Calculated properties

rhombohedral Co₁₂TaMo₃ in R-3m, #166; SevenNet-0 (machine-learned potential); energy of formation -0.12 eV per atom
CaSrSn2O6 in P4/mmm, at 12 GPa; DFT-LDA; volume 12.1 Å³ per atom
rutile TiO2 in P42/mnm, +2% uniaxial strain along [001]; GGA-PBEsol; energy relative to the unstrained cell 4.734 meV/atom; uniaxial stress, positive in tension 7.276 GPa
monoclinic VLi₂O₃ in Cc, #9, FM; GGA-PBE; lattice constant a 5.197 Å; lattice constant b 8.494 Å; lattice constant c 5.023 Å; density 3.676 g/cm³; mean distance to the nearest neighbour 1.966 Å; β of the conventional cell 113.2 °
Pd3Cd3Sb2 in Pm; GGA-PBEsol; lattice constant a 5.422 Å; lattice constant b 4.474 Å; lattice constant c 6.591 Å; density 9.726 g/cm³; mean distance to the nearest neighbour 2.740 Å; β of the conventional cell 106.0 °
hexagonal Ni₆BSi₂ in P-62m, #189, +0.5% (0001) biaxial strain; GGA-PBE; volume 10.4 Å³ per atom [expt.: unstrained Ni6BSi2 (P-62m): volume 10.38 Å³/atom (diffraction)]
rhombohedral NbLi₇O₆ in R3, #146, +2% (10-10) biaxial strain; PET-OMAD-S (machine-learned potential); energy relative to the unstrained cell 4.055 meV/atom; mean in-plane stress, positive in tension 3.455 GPa
monoclinic Ga₄PAs₂Sb in Cm, #8, using the In₄PAs₂Sb cell parameters; LAK; computed band gap 0.00 eV
rhombohedral CaSrNCl in R3m, #160, +2.4% (0001) biaxial strain; PET-OMAD-S (machine-learned potential); energy relative to the unstrained cell 8.623 meV/atom; mean in-plane stress, positive in tension 2.776 GPa
orthorhombic HgSrPBr in Pmm2, #25; GGA-PBE; lowest optical phonon at the zone centre (negative if imaginary) 34.80 cm⁻¹
orthorhombic MnScNaO₄ in Imma, #74; r²SCAN; largest spin moment on one atom 2.950 μB
orthorhombic CuScOTe in Pmm2, #25, +1% (001) biaxial strain; GGA-PBEsol; energy relative to the unstrained cell 2.119 meV/atom; mean in-plane stress, positive in tension 2.015 GPa
Cs2MnSe2 in Ibam, on the lattice of Cs2MnTe2; r²SCAN; mean distance to the nearest neighbour 3.095 Å; mean distance from the Se site to its 2 nearest neighbours 2.639 Å
monoclinic Nb₂CoMn₂O₈ in C2/c, #15; PBE+U; lattice constant a 19.29 Å; lattice constant b 6.133 Å; lattice constant c 5.282 Å; β of the conventional cell 90.60 °
rhombohedral ZnCd₃SeTe₃ in R3m, #160, external pressure of 1.5 GPa; DFT-LDA; volume 29.5 Å³ per atom
MgZnO2 in P3m1, +1% biaxial strain in the (0001) plane; GGA-PBE; volume 12.4 Å³ per atom
monoclinic Pb₃Ge₅ in Cm, #8; BLYP; density of states within about 0.2 eV of the Fermi level 0.386 states/eV per atom
rock-salt InN; GGA-PBEsol; density 8.560 g/cm³; lattice constant a 4.641 Å [expt.: InN (P63mc): density 6.89 g/cm³ (298 K, Archimedean displacement)]
InWN2 in P63/mmc; SevenNet-l3i5 (machine-learned potential); volume 11.5 Å³ per atom
tetragonal ThGeO₄ in I4₁/a, #88; r2SCAN+D3(BJ); volume 12.7 Å³ per atom [expt.: ThGeO4 (I41/amd): volume 14.24 Å³/atom (diffraction)]
trigonal ordered Cd₀.₈Hg₀.₂S in P3m1, #156, P3m1 chemical order, 20% hetero-pairs; Stillinger-Weber (force field); volume 24.9 Å³ per atom
monoclinic SrC₂N₂Se₂ in C2/c, #15, ε = -3.6% along [001], all other strain components zero; PBE+D3(BJ) (remark: doubtful); mean electron mass 1.63 electron masses
monoclinic ordered Hg₀.₅Zn₀.₅S in Cm, #8, uniaxial strain ∥ [010]: +1.5%; GGA-PBEsol; computed band gap 0.50 eV
InGaZnO4 in R3m, -3% uniaxial strain along [11-20], other dimensions held; PBE+D3(BJ); hole mass (harmonic mean over directions) 1.099 m_e